First-principles data

Formula  Space group  Case  Theory  Average volume per atom [Å^3/atom]  expt.
ZrTi3O8  P-4m2  -  PET-OMat-S (machine-learned potential)  12  -
cesium tetrabromozincate (Cs₂ZnBr₄)  Pnma, orthorhombic  +1% uniaxial deformation along [010]  r2SCAN meta-GGA  39  unstrained Cs2ZnBr4 (Pnma): volume 38.24 Å³/atom (diffraction)
Pd₂HgAg  C2/m, monoclinic  (010) plane strained biaxially by -1%  MACE-MPA-0 (machine-learned potential)  17  -
HfNb₂TiO₈  Cmm2, orthorhombic  -  DFT (PBEsol)  12  -